First-principles data

crystal	space group	theory	result	experiment
scandium magnesium titanium antimonide ScMg$_{3}$TiSb$_{4}$	P3, no. 143	r2SCAN+rVV10	average volume per atom 25.6 Å3/atom	-
barium chloride BaCl$_{2}$	R$\bar{3}$m, no. 166	r2SCAN+rVV10	density 2.79 g/cm³; signed distance to the hull of all other phases (positive above) 204 meV atom⁻¹; energy of cohesion 4.44 eV per atom	BaCl2 (Pnma): density 3.9 g/cm³ (298 K), cohesive energy 4.403 eV per atom
tantalum cobalt boride TaCo$_{2}$B$_{4}$	Immm, no. 71	r2SCAN meta-GGA	magnetic moment 0.00 μB/atom	-
CaSnN₂	Fdd2, no. 43	r2SCAN+rVV10	density 5.32 g/cm³; energy of cohesion 4.46 eV per atom	-
Hf1 In1 P1 Se6	P$\bar{1}$, no. 2	r2SCAN+rVV10	E$_{f}$ -0.69 eV per atom	-
lanthanum copper oxide La$_{3}$CuO$_{5}$	Pnma, no. 62	r2SCAN meta-GGA	E$_{f}$ -3.14 eV per atom	-
ZrTi2O5	P2/c	r2SCAN+U	calculated lowest direct bandgap 1.01 eV	-
Y-Co compound YCo	I4$_{1}$/amd, no. 141	r2SCAN meta-GGA	B$_{0}$ 74 GPa	-
thulium sulfide Tm$_{2}$S$_{3}$	P6$_{3}$/mcm, no. 193	r2SCANh	average volume per atom 26.9 Å3/atom	Tm2S3 (R-3c): volume 24.11 Å³/atom (diffraction)
lithium beryllium titanium fluoride LiBeTiF$_{7}$	Cm, no. 8	the RPA on the volume (on r2SCAN's orbitals)	RPA equilibrium volume 13.17 Å3/atom	-
Cu3 Li4 Na7 Sn1 Te9	C222$_{1}$, no. 20	HSEsol	density 4.49 g/cm³; signed distance to the hull of all other phases (positive above) 55 meV atom⁻¹	-
yttrium silver palladium oxide YAg$_{3}$PdO$_{4}$	P1, no. 1	r2SCAN meta-GGA	density 7.19 g/cm³; signed distance to the hull of all other phases (positive above) 134 meV atom⁻¹; energy of cohesion 4.34 eV per atom; total density of states (TDOS) at E$_{F}$ 0.10 per eV per atom	-